Task: estimate the rev-vdW-DF2 result for Ag2Te3 (Immm).
Answer: theoretical energy band gap 0.00 eV

Task: estimate the mBEEF result for Rb2TaNbO6 (Imm2) (remark: doubtful).
Answer: hole conductivity effective mass (directional harmonic mean) 1.755 m0

Q: What does GGA-PBEsol give for Cd3Hg2Se2Te3 (Cm) (remark: doubtful: it relaxed to a cell whose proportions differ from the given one's by over 8%)?
A: The ΔH_f is -0.32 eV/atom.

Task: estimate the HSE06+D3 result for helium (Fm-3m) (remark: doubtful: two programs disagree under rVV10).
Answer: cell volume per atom 12.7 A^3/atom

Q: What does MACE-MPA-0 (machine-learned potential) give for SrCaCo4C4 (I422)?
A: The ΔH_f is 0.12 eV/atom.

Task: estimate the MACE-MPA-0 (machine-learned potential) result for AgCuAlInSe4 (I-4).
Answer: incompressibility 51 GPa

Q: What does WC give for La2Cu2Au3 (C2/m) (external pressure of 2 GPa)?
A: The theoretical energy band gap is 0.00 eV.

Q: What does LDA+SOC give for zinc(II) selenide (P6_3/mmc)?
A: The DOS within ~0.2 eV of E_F is 0.170 states/eV per atom and the average electron speed at the Fermi level is 3.449 10⁵ m/s.

Q: What does GGA-PBEsol give for CaGdPTe (R3m)?
A: The Hill shear modulus is 37.60 GPa, the polycrystalline Young's modulus (Hill) is 92.76 GPa, the second-order elastic constant C11 is 108.4 GPa, the second-order elastic constant C12 is 29.27 GPa, the second-order elastic constant C13 is 38.01 GPa and the second-order elastic constant C33 is 94.53 GPa.

Task: estimate the GGA-PBEsol result for RbKP6 (P4/nbm).
Answer: ΔH_f 0.16 eV/atom

Q: What does r²SCAN give for Sc4CoCu3 (P4/mmm) (-3.6% biaxial strain parallel to (001))?
A: The net spin moment is 0.05 μB per atom.

Task: estimate the GGA-PBEsol result for delafossite copper gallium oxide (uniaxially strained by -0.75% along [11-20]).
Answer: theoretical energy band gap 0.93 eV
Measurements on unstrained CuGaO2 (R-3m) find a band gap of 2.55 eV (powder, optical absorption).